DFT results

inverse spinel Ga2MgO4 in Imma | r2SCAN meta-GGA | net magnetic moment μ: 0.00 Bohr magnetons per atom
LiBa2GaP2H2 in P-4m2 | r2SCAN meta-GGA | B_0: 47 GPa
K2SnTeO6 in R3, temperature: 300 | HSE06 hybrid DFT | lattice thermal conductivity along the most conductive direction at 300 K from the Boltzmann transport equation with HSE06: 6.93 W/mK | Tr(κ_L)/3 of the isotope-pure crystal at 300 K from the phonon Boltzmann equation with HSE06: 5.44 W/mK | fraction of the scattering of heat-carrying phonons arising from four-phonon (4ph) processes in an HSE06 Boltzmann transport calculation at 300 K: 7.0 % | phonon mean free path at which the normalized cumulative κ_L reaches 0.5 (BTE with HSE06, T = 300 K): 38.9 nm | lattice thermal conductivity along the a axis at 300 K from the Boltzmann transport equation with HSE06: 6.93 W/mK | bb component of the lattice thermal conductivity tensor at 300 K (BTE with HSE06 force constants): 6.93 W/mK
Pt4AsTe2 in R3m | r2SCAN+D4 | atomic volume: 21.0 A^3/atom
AuGaTe2 in I-42d | r2SCAN+rVV10 | atomic volume: 29.6 A^3/atom
Cs5Ta2Nb3O10F10 in I4/m | r2SCAN meta-GGA | atomic volume: 17.6 A^3/atom
OsK2O2F4 in I4/mmm | HSE06 hybrid DFT | computed smallest valence-to-conduction band separation at the same k-point: 3.13 eV
Hg9Al2Ge4F24 in P-1, wavelength: 633, thickness: 10 | r2SCAN+D4 | minimum plasma energy over polarizations: 0.00 eV | intermediate-to-maximum principal plasma frequency ratio: 0.99 | width of the transparency window above the lowest plasmon: 2.83 eV | reflectance R at λ = 633 nm: 31 % | localised surface plasmon Q factor (−ε_1/ε_2) for 633 nm light: 0.00 | CIELAB L*: 62
MgMn(BO3)2 in R-3, temperature: 300 | Boltzmann equation in r2SCAN+U (remark: without scattering by spins) | r2SCAN+U direction-averaged lattice thermal conductivity κ_L at 300 K: 23.0 W/mK | r2SCAN+U BTE phonon thermal conductivity κ_ph in the direction of poorest heat conduction at 300 K: 15.25 W/mK | r2SCAN+U Boltzmann-transport phonon thermal conductivity anisotropy factor (highest/lowest direction) at T = 300 K: 1.76
In2Se3 in P6_3mc | r2SCAN+rVV10 | E_hull (compound itself excluded from the hull): 16 meV atom⁻¹
TaNi2B2 in I4/mmm, (103) surface, no spin | GGA-PBEsol | electron work function: 4.71 eV
Sn2Ga4Be2SiO14 in P1 | r2SCAN with the gap of HSE06, with independent particles | largest principal static electronic refractive index n(0): 1.88 | WDD single-effective-oscillator energy E_o: 11.4 eV
Be12Pd3MgLa2 in P6/mmm | r2SCAN meta-GGA | atomic volume: 12.8 A^3/atom
(221)-oriented W3Ge surface in Pm-3n | r2SCAN meta-GGA | specific surface energy: 2.64 J/m^2
CuYSi in P6_3/mmc | r2SCAN, with independent particles | film k at 193 nm: 2.05 | film refractive index at 193 nm: 1.47 | thickness for OD 3 at 193 nm: 53 nm
CdS in F-43m, temperature: 300, grain: 50 | Boltzmann equation in PET-MAD, on a structure that the potential relaxed and DFT didn't | average lattice thermal conductivity at 300 K from the Boltzmann transport equation with a machine-learned potential: 14.20 W/mK | phonon thermal conductivity in the direction of highest conductivity at 300 K from Boltzmann transport calculations with an ML potential: 14.20 W/mK | lattice contribution to the thermal conductivity at 300 K, minimized over direction (Boltzmann equation, ML interatomic potential): 14.20 W/mK | κ_L anisotropy (max/min) at 300 K from the phonon BTE with an ML potential: 1.00 | mean phonon thermal conductivity κ_ph at 300 K for isotopically pure material (Boltzmann transport, machine-learned force field): 14.92 W/mK | phonon ⟨Γ/ω⟩ at 300 K (MLIP, BTE): 1.02 %; vs measured: CdS (P63mc): thermal conductivity 0.2 W/(cm K) (300 K)
PdSiS in P2_13 | r2SCAN+rVV10 | atomic volume: 16.3 A^3/atom
Ca2PbS3 in P-3m1 | r2SCAN+rVV10 | average electron effective mass: 0.56 m_0
perovskite MnNaF3 | r2SCAN+U | ρ_calc: 3.55 g/cc | E_hull (compound itself excluded from the hull): -8 meV atom⁻¹; vs measured: density 3.48 g/cm³
MgAl2Zr6N9 in R3m | r2SCAN meta-GGA | B_0: 226 GPa
BiCu3La3Sb3 in C2 | AMSET without the carriers' screening of phonons (r2SCAN's bands fitted to HSE06's, with spin-orbit coupling) | ratio of POP to total scattering rate for holes in the pristine crystal at T = 900 K: 95 % | AMSET p-type PF_best/PF_worst at 900 K and the optimal doping for the best axis: 1.1 | (S²σ)_max for hole doping along the highest-PF axis (AMSET, T = 900 K): 64.2 μW/(cm K²) | AMSET electrical conductivity at 900 K for a hole concentration of 10¹⁹ cm⁻³: 222 S/cm | μ_h (p = 10¹⁹ cm⁻³, 900 K, AMSET): 42 cm²/(V s)
Nb2LiRbSe4 in P-3m1 | r2SCAN+rVV10 | atomic volume: 20.8 A^3/atom
Re2MoTi in Fm-3m, wavelength: 633, thickness: 10 | GGA-PBEsol | mean absorption cross section per unit volume of a small sphere in water at wavelengths from 400 to 700 nm: 8.7 μm² per μm³ | mean absorption cross section per unit volume of a small sphere in water at wavelengths from 700 to 1350 nm: 2.8 μm² per μm³ | avg. imaginary dielectric constant from band-to-band transitions (800–2500 nm): 69.0
Cs2SnBr3F3 in P213 | r2SCAN meta-GGA | heat of formation: -2.19 eV atom⁻¹
Sn2OIF in Cccm | MS2 | ρ_calc: 5.97 g/cc
MoZnN2 in P6_3mc | r2SCANh | computed smallest valence-to-conduction band separation at the same k-point: 2.04 eV | computed E_gap with SO coupling: 0.54 eV | ρ_calc: 7.55 g/cc | E_hull (compound itself excluded from the hull): 6 meV atom⁻¹
MnBiO3 in R3 | r2SCAN+U | largest local moment: 3.83 μB | magnetic polarization J: 0.75 T | abs(P(E_F)): 100 % | energy of the lowest non-ferromagnetic order relative to the ferromagnetic state: 87.4 meV per magnetic atom; vs measured: MnBiO3 (monoclinic distorted perovskite, C2/c): saturation moment per atom 0.784 μB (magnetization); MnBiO3 (monoclinic perovskite, C2): ordered moment 3.2 μB (for Mn, 20 K, neutron powder diffraction)
Cu2Pd2H3 in Cmmm | GGA-PBEsol | heat of formation: -0.08 eV atom⁻¹
zircon-type VYO4, temperature: 300 | r2SCAN meta-GGA | c-axis κ_lat at 300 K from first-principles Boltzmann transport (r²SCAN): 11.40 W/mK | κ_lat/α_linear (r2SCAN, 300 K): 2.60 MW/m; vs measured: thermal conductivity 9.5 W/(m K) (single crystal, along c, undoped, approximate literature average)
Ge2Ta2O9 in R-3c | r2SCAN meta-GGA | ρ_calc: 7.78 g/cc | E_hull (compound itself excluded from the hull): 37 meV atom⁻¹ | atomization energy per atom: 6.25 eV atom⁻¹
Ni2La3C2 in I-4m2 | r2SCAN meta-GGA | modulus of rigidity: 23.1 GPa | elastic modulus: 61.6 GPa
α-As2Te3, temperature: 300, bands: hse06, carriers: holes, doping: 19 | strained cells' stresses (r2SCAN+rVV10) | longitudinal elastic modulus (AMSET input): 51 GPa